tin dioxide (SnO2) (No. 152), (0001) face, 10.4 Å film by DFT (PBE) => E_vac − E_VBM 7.45 eV; vs experiment: SnO2 (rutile, P42/mnm): ionisation energy = 8.5 eV
ordered Mg0.5Hg0.5Se (No. 160) by r²SCAN+rVV10 => calculated widest DOS gap near the Fermi level EF 0.531 eV, calculated ε(lowest unoccupied) − ε(highest occupied) 0.531 eV
PtRu (No. 31), (100) face, 5.4 Å film by DFT (PBEsol) => calculated band-gap energy 0.00 eV
magnesium telluride (MgTe) (No. 186), (10-10) face, 12.0 Å film by DFT (PBE) => calculated band-gap energy 1.90 eV; vs experiment: bulk MgTe (phase not stated): band gap = 3.49 eV
MgH2MoO5 (No. 2), Vac_Mo^{0} defect, 36-atom cell, from the pure elements by DFT (PBE) => E_f 10.96 eV
Al2PtRh (No. 123), (110) face, 4.4 Å film by r2SCAN meta-GGA (remark: doubtful: it includes the strain energy of another functional's geometry) => surface energy 1.57 J/m2
RuCo3 (No. 194), (0001) face, 4.0 Å film by r2SCAN meta-GGA => net magnetic moment μ 1.69 μ_B/atom
MoGeSi (I4mm), (100) surface, 8.2 Å film by DFT (PBE) => surface energy 2.21 J/m2
VW2Si6 (C2/m) by DFT (PBEsol) => min. optical phonon freq. at Γ (imag. as negative) 166.7 cm-1
ordered Zn0.5Cd0.5O (No. 123), (110) face, 11.5 Å film by r2SCAN meta-GGA => electron affinity 4.40 eV
Mo2WTa (No. 35) by SevenNet-0 (machine-learned potential) (remark: without LO-TO splitting) => highest-frequency Γ mode without LO–TO splitting 177 cm-1
rock-salt silver chloride (No. 225), (110) face, 3.8 Å film by HSE06 hybrid DFT => calculated band-gap energy 3.22 eV; vs experiment: bulk AgCl (Fm-3m): band gap = 3.0 eV
Bi2OS2, Vac_O^{0} defect in a sheet, 20-atom cell, from the pure elements by DFT (PBE) => E_f 3.31 eV
B3 zirconium carbide, Zr_i^{0} defect, 32-atom cell, C-rich by DFT (PBE) => E_f 4.04 eV
HfZrO4 (Pc), La substituting for Zr, 1 in 4 by DFT-LDA => cell spin magnetic moment 1 μB, largest on-site spin moment 0.446 μB
wurtzite cadmium selenide, (10-10) face, 7.4 Å film by PBEsol+D3(BJ) (remark: doubtful: it includes the strain energy of another functional's geometry) => surface energy 0.50 J/m2